Simulation summary

Crystal  Symmetry  System  lab value  Functional  Remark  Result
La3Ag3Bi4 (321) surface  I-43d  -  -  r2SCAN  -  surface energy per unit area 0.9 J m-2
C6H4N2S4  P21/c  -  volume = 14.06 Å³/atom (291 K, diffraction)  r2SCAN+rVV10  -  cell volume per atom 13 Å³/atom
SrZnSb2  Pnma  -  -  r2SCAN  -  E_f -0.7 eV/atom
MnFeAl2  Pmmm  (012) surface  -  r2SCAN  -  E_vac − E_F 4.5 eV
Dy2OS2 (100) surface  Pnma  -  -  HSE06, as a correction to r2SCAN  4f levels left out  electron affinity χ calculated with HSE06 2.70 eV; HSE06 ionization potential of the most stable surface 5.84 eV
Sc6GeS5  C2/m  compare: mixture  -  PBEsol  -  PBEsol band gap 0.00 eV
CaLaMnSbO6  Pc  -  -  r2SCAN+U  -  maximum atomic magnetic moment μ_max 4.20 Bohr magnetons; saturation magnetisation μ_0M_s 0.00 T; E(lowest non-FM order) − E(FM) -11 meV per magnetic atom
Tb3Ir3Ga8  Immm  neutral vacant Ga site  -  r2SCAN  4f moments left out  net magnetic moment of the vacancy supercell relative to the pristine supercell 0.00 Bohr magnetons
BaMn2V2O8  I4_1/acd  -  -  r2SCAN+U  -  calculated density 4.60 g cm⁻³; energy above the convex hull of competing phases -27 meV atom⁻¹
Ag2HgGeTeSe3  Cm  interstitial Br  -  the study of a defect (r2SCAN+rVV10, against HSE06's band edges)  -  defect formation energy for a midgap Fermi level, minimized over the allowed atomic chemical potentials 1.77 eV; formation energy of the interstitial with the Fermi level at midgap, referenced to the pure element 0.69 eV
Pd5Au7  C2/m  -  -  RPBE  -  energy of adsorption of CO (GGA-RPBE) -1.30 eV; energy of adsorption of COOH (GGA-RPBE) -0.40 eV; RPBE adsorption energy difference (CO minus COOH) -0.90 eV
chalcopyrite Ga2SbAs  -  -  GaAs0.5Sb0.5 (alloy, F-43m): band gap = 0.81 eV  HSE06  -  calculated smallest valence-to-conduction band separation at the same k-point 1.07 eV